Calculated properties

compound; symmetry; observed; theory; remark; volume per atom [A^3/atom]
CsH3Na2; #71; -; PBEsol; -; 19
Co2FeNi; #25; -; BEEF-vdW; -; 11
Cs3GaAs2; C2/c; Cs3GaAs2 (P21/c): volume = 40.30 Å³/atom (diffraction); r²SCAN; -; 46
thallium monochloride; #225; TlCl (Pm-3m): volume = 29.68 Å³/atom (diffraction); HSE06; -; 35
Au4PtY5; #123; -; PBEsol; -; 22
La3FeC3; Cmcm; -; r²SCAN; doubtful; 19
melilite-type Ge2OS6Sr2Zn; -; volume = 22.92 Å³/atom (293 K, diffraction); vdW-DF3-opt2; -; 23
PtTa; #63; -; r²SCAN; -; 17
diindium pentatelluride; #36; In2Te5 (C2/c): volume = 35.19 Å³/atom (diffraction); rev-vdW-DF2; -; 35
As2SSc3; #71; -; SevenNet-l3i5 (machine-learned potential); -; 20
Ag2Li3O4; #12; -; r²SCAN; -; 11
AlMg5Pt6; #71; -; PBEsol; -; 15
CrTaF6; P4/mmm; -; PBEsol; -; 16
Nb5VW4; #123; -; r²SCAN; -; 17
Cu2Mn2Rb2STe3; #5; -; PET-OMat-S (machine-learned potential); not the ground state; 28
I2N2ThZr; #99; -; SevenNet-l3i5+D3(BJ) (machine-learned potential); -; 24
Ag2Cu2Pt3; #12; -; EAM (force field); -; 14
Au3BiSn3; #148; -; SevenNet-l3i5 (machine-learned potential); doubtful: it relaxed to a cell whose proportions differ from the given one's by over 8%; 27
Ti4NbW3Cu4; I4mm; -; r²SCAN; -; 15
CrNi5; #189; -; r²SCAN; doubtful; 11
Cu2LaSi2; #69; -; MACE-MPA-0 (machine-learned potential); -; 17
KLaNaNbO5; #129; volume = 15.55 Å³/atom (diffraction); r2SCAN+rVV10; -; 15
FeGeMn; #62; -; PBEsol; -; 13
Ag3Al3Cu2; #156; -; PET-MAD-S 1.6 (machine-learned potential); -; 15